Computed values

DFT (r2SCAN) predicts that orthorhombic Al3Ce2Ni4 (Cmce, orthorhombic) has a bulk modulus of 115 GPa.

DFT (r2SCAN) predicts that tetragonal Ag2AlZr2 (P4mm, tetragonal) has a formation energy of -0.20 eV atom⁻¹.

DFT (r2SCAN) gives cubic GaIr2Ta (Fm-3m, cubic) a largest atomic magnetic moment of 0.71 μB, a saturation magnetisation μ_0M_s of 0.34 T, an unsigned degree of spin polarisation at EF of 3 % and a magnetic energy difference ΔE = E_other − EFM (lowest-energy other order) of 26 meV per magnetic atom.

DFT (r2SCAN) gives tetragonal AuPtZr (P-4m2, tetragonal) a formation energy of -0.95 eV atom⁻¹.

DFT (r2SCAN) predicts that hexagonal N15V14 (P-6m2, hexagonal) has a volume per atom of 8.5 Å^3/atom.

r2SCAN+U predicts that monoclinic FeLi2O2 (C2/m, monoclinic) has a formation energy of -1.80 eV atom⁻¹.

DFT (r2SCAN) gives rhombohedral AlAu2O2 (R-3m, rhombohedral) a net magnetic moment μ of 0.00 μ_B/atom.

DFT (r2SCAN) gives trigonal B6Hf8In2N2PbTl (P3m1, trigonal) a formation energy of -0.92 eV atom⁻¹.

r2SCAN+rVV10 predicts that the (10-10) surface of GdO (P63/mmc) has a work function Φ of 3.35 eV.

DFT (r2SCAN) predicts that hexagonal LaNb3O9 (P63/m, hexagonal) has a Wulff-averaged surface energy of 0.41 J/m2, an equilibrium crystal shape (ECS) flatness of 1, an elongation of the equilibrium morphology of 2.05, a Wulff crystal sphericity of 0.86 and an E_f of a 5 nm nanoparticle of -2.845 eV atom⁻¹.

DFT (r2SCAN) gives the (011) surface of orthorhombic BaCuS2SeTb (Cmcm, orthorhombic) a specific surface energy of 0.56 J/m2.

HSE06+D3 gives orthorhombic NO2SrTa (P212121, orthorhombic) a calculated Eg of 2.11 eV. In experiments on NO2SrTa (alloy, I4/mcm), the band gap is 2.11 eV.

DFT (r2SCAN) gives the (010) surface of Nb2FeNiSi2 (Pmc21) a specific surface energy of 2.86 J/m2.

an estimate of Ce³⁺'s light (r2SCAN+U ΔSCF and a learned potential's force constants) gives orthorhombic Al2CaS4 (Pnma, orthorhombic) an estimated Ce³⁺ Stokes shift of 0.19 eV and an estimated bandwidth of each component of the Ce³⁺ emission doublet at 300 K of 173 meV.

DFT (r2SCAN) predicts that Cu2MgSnTe4 (I-4) has a volume per atom of 29.9 Å^3/atom.

r2SCAN+rVV10 gives monoclinic Hg8MnP14S (Cm, monoclinic) a net magnetic moment μ of 0.00 μ_B/atom.

r2SCAN+rVV10 gives tetragonal Cd2GeTe4 (P-42m, tetragonal) a bulk modulus of 32 GPa.

DFT (r2SCAN) predicts that Sc4CuAl7 (R-3m) has a G of 74 GPa and an elastic modulus of 177 GPa.

DFT (r2SCAN) predicts that tetragonal Ba16O48PtSr7U8 (I4/m, tetragonal) has a formation energy of -3.24 eV atom⁻¹.

DFT (r2SCAN) gives triclinic CuGdGe24HP5Si32 (P1, triclinic) a formation energy of 0.00 eV atom⁻¹.

DFT (r2SCAN) gives the (101) surface of CoPtH (P4/mmm) a specific surface energy of 0.60 J/m2.

DFT (r2SCAN) gives orthorhombic AlInO3 (Pnma, orthorhombic) a calculated Eg of 3.21 eV.

DFT (r2SCAN) predicts that NaTcO2 (R-3m) has a formation energy of -1.52 eV atom⁻¹.

G0W0 from r2SCAN (with r2SCAN's spin-orbit coupling added) gives monoclinic S2Sb (C2/m, monoclinic) a calculated lowest direct energy gap at the G0W0 level including spin–orbit interaction of 2.07 eV and a calculated difference between the direct and fundamental band gaps (G0W0+SOC) of 0.37 eV.

r2SCAN+rVV10 gives Hg4TeSe2S (I-42m) an elongation of the equilibrium morphology of 1, an equilibrium crystal shape (ECS) flatness of 1.23, a proportion of the equilibrium particle surface occupied by the dominant facet type of 41 %, a Wulff-averaged surface energy of 0.30 J/m2, an E_f of a 5 nm nanoparticle of -0.127 eV atom⁻¹ and a Wulff crystal sphericity of 0.93.

DFT (r2SCAN) gives 1T-MnSe2 (P-3m1) (remark: the magnetic order is undecided) a largest atomic magnetic moment of 3.31 μB, a saturation magnetisation μ_0M_s of 0.53 T, an unsigned degree of spin polarisation at EF of 98 % and a magnetic energy difference ΔE = E_other − EFM (lowest-energy other order) of 4 meV per magnetic atom. As measured, MnSe2 (P-3m1) has a saturation moment per atom of 1.3 μB (monolayer, film, approximate, MBE-grown on GaSe-seeded GaAs). As measured, MnSe2 (pyrite, Pa-3) has an ordered moment of 5 μB (for Mn).

DFT (r2SCAN) gives rhombohedral Na2Pb2Se2Te (R-3m, rhombohedral) a net magnetic moment μ of 0.00 μ_B/atom.

DFT (r2SCAN) predicts that monoclinic F7PbSb (P21, monoclinic) has a bulk modulus of 15 GPa.

hybrid DFT (HSE06) predicts that tetragonal CuNiS4Zn2 (I-42m, tetragonal) has a calculated Eg of 0.63 eV.

DFT (r2SCAN) gives cubic BeCu (P213, cubic) a G of 26 GPa and an elastic modulus of 75 GPa.

HSEsol predicts that tetragonal SeTe4Zn5 (I-4, tetragonal) has a volume per atom of 26.7 Å^3/atom.

DFT (r2SCAN) gives hexagonal O6ScZr5 (P-62m, hexagonal) a volumetric mass density of 6.45 g cm⁻³, a cohesive energy per atom of 7.02 eV atom⁻¹ and an electronic DOS g(EF) of 0.259 per eV per atom.